Computed values

Calculations on Ta3HfC2O2 (space group No. 156) with MACE-MPA-0 (machine-learned potential) (remark: without LO-TO splitting) yield a highest optical phonon frequency at Γ of 425 cm⁻¹.

With DFT-PBEsol, we obtain for a free-standing 2D crystal of PbTa2S6 an E_vac − EF of 5.9 eV.

Experimentally, SnCoCu2Se4 (I-42m) has a volume of 22.72 Å³/atom (diffraction). Calculations on SnCoCu2Se4 (space group No. 5) with DFT-PBE yield a mean atomic volume of 23 A^3/atom.

With LDA (VWN), we obtain for InLiF4 (space group No. 166) (P = 2.5 GPa) a theoretical lowest direct band-gap energy E_dir of 3.993 eV.